Simulation summary

DFT (r2SCAN) predicts that V2WC3 (space group P-62c) has a DOS within ~0.4 eV of E_F of 0.750 states/eV per atom.
rev-vdW-DF2 predicts that LiAuSb (space group P4222) has a DOS within ~0.4 eV of E_F of 0.418 states/eV per atom and a total-energy difference E − E(ordered F-43m) of 82.95 meV/atom.
DFT (r2SCAN) predicts that tetragonal As2 Ni4 Zr1 (space group P42/mnm) (+2% biaxial strain in the (001) plane) has a DOS within ~0.4 eV of E_F of 0.717 states/eV per atom.
DFT (PBEsol) gives monoclinic Pb5 Si6 (space group C2/c) (at 6 GPa) a DOS within ~0.4 eV of E_F of 0.429 states/eV per atom.
rSCAN gives trirutile CoSb2O6 a DOS within ~0.4 eV of E_F of 0.056 states/eV per atom, a DOS spin polarization near E_F of -70.14 % and a largest atomic spin magnetic moment of 2.679 μ_B. In the lab, CoSb2O6 (P42/mnm) shows an ordered moment of 3.3 μB (powder, for Co, neutron diffraction).
DFT (PBEsol) gives hexagonal C2 Ta1 W3 (space group P63/mmc) a DOS within ~0.4 eV of E_F of 0.663 states/eV per atom.
rVV10 gives monoclinic C5 Ge2 Si5 (space group Cm) (+2.25% shear strain between [010] and [100]) a DOS within ~0.4 eV of E_F of 0.140 states/eV per atom, an energy relative to the unstrained structure of 0.089 meV/atom and a shearing stress (τ) of 0.067 GPa.
DFT (PBEsol) predicts that monoclinic Mo1 O8 Ta3 (space group Cm) (at 6 GPa) has a DOS within ~0.4 eV of E_F of 0.226 states/eV per atom.
AM05 predicts that cubic Ga1 O4 V2 (space group Fd-3m) (-1% biaxial strain in the (110) plane) has a DOS within ~0.4 eV of E_F of 0.646 states/eV per atom.
PBE+D3(BJ) gives Ga (space group Fmmm) a DOS within ~0.4 eV of E_F of 0.348 states/eV per atom and a largest normal-mode wavenumber at the simulation cell's Brillouin-zone center of 182.8 cm-1.
DFT (PBEsol) gives monoclinic Al1 Ga5 N5 Sb1 (space group Cm) (remark: doubtful) a DOS within ~0.4 eV of E_F of 0.110 states/eV per atom.
RPBE gives monoclinic Co4 Ge7 Si1 (space group C2) (-0.75% uniaxial strain along [100]) a DOS within ~0.4 eV of E_F of 0.418 states/eV per atom.